Formula	Symmetry	System	Theory	Remark	Result	experimental value
Mo3ReS6Se2	Cm	neutral Mo(i) center, relative to the pure elements, supercell of 24 atoms	DFT-PBE	doubtful: it includes the strain energy of another functional's geometry	formation energy 1.56 eV	-
Ga2AlP2Sb	P3m1	(11-20)-oriented surface, 4.0 Å thick layer	PBE+D3	-	calculated Eg^dir 1.857 eV	-
ordered Cd0.75Zn0.25O	C2/m	-	PBE+D3	-	calculated E_gap 0.00 eV	Cd0.75Zn0.25O (alloy, Fm-3m): optical gap 2.8 eV
PtNiSi2 (platinum nickel silicide)	P4mm	-	DFT-r2SCAN	doubtful: the average over energy may be far from the value at the Fermi level itself, and can even change the other way	average DOS within approximately ±0.4 eV of the Fermi level 0.227 states/eV per atom	-
SnPt4Se10 (tin platinum selenide)	C2/m	2D form, 1 layer thick	PBE+D3(BJ)	-	calculated Eg^dir 1.089 eV	-
rock salt TaC	Fm-3m	-	DFT (LDA)	doubtful: it includes the strain energy of another functional's geometry	formation enthalpy -0.73 eV per atom	formation enthalpy -146.4 kJ/mol, or -0.7587 eV/atom (single crystal, 298 K)
MgCdTe2	I-42d	-	MACE-MPA-0 (machine-learned potential)	-	bulk modulus B 33 GPa	-
Ti2ZrRuO8 (titanium zirconium ruthenium oxide)	Immm	-	rVV10	-	average DOS within approximately ±0.4 eV of the Fermi level 0.281 states/eV per atom; spin polarization near EF -71.18 %; largest on-site spin moment 1.369 μB	-
LiCoAs (lithium cobalt arsenide)	P4/nmm	-	DFT-PBEsol	-	average DOS within approximately ±0.4 eV of the Fermi level 0.667 states/eV per atom	-
MgZn2S2Se	P3m1	-	PET-OMAD-S (machine-learned potential)	-	bulk modulus B 63 GPa	-
orthorhombic MgSiN2	Pna2_1	(010)-oriented surface, 6.5 Å thick layer	rev-vdW-DF2	doubtful: it includes the strain energy of another functional's geometry	surface formation energy 2.26 J/m^2	-
GeSnO4	Cmmm	-	DFT-PBE	-	calculated E_gap 0.63 eV	-
nickeline (NiAs)	P63/mmc	(11-20) surface, 7.3 Å film	SevenNet-0 (machine-learned potential)	-	surface formation energy 0.73 J/m^2	-
Na3AgC2O6	P-6m2	-	DFT-PBE	doubtful: the cell and its end members may not have kept one structure	ΔH_mix relative to Na2CO3 (P63/mmc) and Ag2CO3 (P63/mmc) -11.08 meV atom⁻¹	-
Ta-Re compound TaRe	Cmmm	Sc(Ta) center, 1/16 substitution	DFT-PBE	doubtful: it includes the strain energy of another functional's geometry	substitutional energy 0.44 eV	-
ordered Cd0.5Zn0.5S0.5Se0.5	P3m1	(11-20)-oriented surface, 8.0 Å thick layer	DFT-PBEsol	-	average nearest-neighbour interatomic distance 2.375 Å; slab thickness d between the centres of the outermost atoms 6.910 Å; min. internuclear distance 2.264 Å	-
TaNSe	P2_1/c	(001)-oriented surface, 11.2 Å thick layer	DFT-PBEsol	-	average nearest-neighbour interatomic distance 2.166 Å; slab thickness d between the centres of the outermost atoms 12.32 Å; min. internuclear distance 1.872 Å	-
MnTe (manganese telluride)	Fm-3m	(110)-oriented surface, 9.9 Å thick layer	DFT-PBEsol	not the ground state	average DOS within approximately ±0.2 eV of the Fermi level 0.762 states/eV per atom; spin polarization near EF -33.65 %; largest on-site spin moment 3.977 μB	-
rock salt TiC	Fm-3m	neutral V(Ti) center, periodic cell with 32 atoms	DFT-PBE	-	average DOS within approximately ±0.4 eV of the Fermi level 0.249 states/eV per atom	-
Sc2GaN3 (scandium gallium nitride)	P-3m1	Si(Ga) center, 1/4 substitution	DFT (LDA)	doubtful: it includes the strain energy of another functional's geometry	substitutional energy -0.83 eV	-
ilmenite-type ZnTiO3	R-3	(0001)-oriented surface, 4.6 Å thick layer	rigid-ion Morse (force field)	doubtful	surface formation energy 0.93 J/m^2	-
rock salt CaSe	-	-	DFT-r2SCAN	-	V/N 26.2 Å³ per atom	-
Mg6As2BiSb	Fmm2	Se(As) center, 1/10 substitution	DFT-r2SCAN	-	calculated widest band gap in the vicinity of the Fermi level 0.460 eV; calculated energy separation between the highest filled and lowest empty states 0.000 eV	-
ordered Hg0.25Zn0.75S	P3m1	with +0.75% equibiaxial strain parallel to (0001) in the ordered crystal's frame	PBE+D3(BJ)	-	calculated widest band gap in the vicinity of the Fermi level 0.818 eV; calculated energy separation between the highest filled and lowest empty states 0.818 eV	-
PbSnO2 (lead tin oxide)	Pmm2	-	rVV10	-	calculated widest band gap in the vicinity of the Fermi level 0.320 eV; calculated energy separation between the highest filled and lowest empty states 0.320 eV	-
YSc3O6 (yttrium scandium oxide)	R3	neutral V(Y) center, periodic cell with 40 atoms	DFT (LDA)	-	total spin moment per cell 3 μB; largest on-site spin moment 0.561 μB	-
ZrTiSi4	F222	(110) surface, 8.5 Å film	DFT-r2SCAN	-	vacuum work function 4.00 eV	-
Na2AgIn3S6 (sodium silver indium sulfide)	C2/m	(010)-oriented surface, 5.7 Å thick layer	PET-OMAD-S+D3(BJ) (machine-learned potential)	-	surface formation energy 0.92 J/m^2	-
K3P (potassium phosphide)	P6_3/mmc	(0001)-oriented surface, 10.1 Å thick layer	DFT-HSE06	-	EA 1.66 eV	-
Na2Sr2CS	P-6	Br substituting for S (site 2 of 3), 1 in 6	DFT-HSE06	doubtful	total spin moment per cell 0.000 μB; largest on-site spin moment 0.000 μB	-
TiNiSi2 (titanium nickel silicide)	Pmmm	Ta(Ti) center, doped with 25% tantalum and biaxially strained by +1.5% in the (010) plane (tetragonal {110})	TPSS	-	average DOS within approximately ±0.4 eV of the Fermi level 0.492 states/eV per atom	-
Al2PAs	Pmn21	-	HSE06@PBE	-	calculated E_gap 2.05 eV	-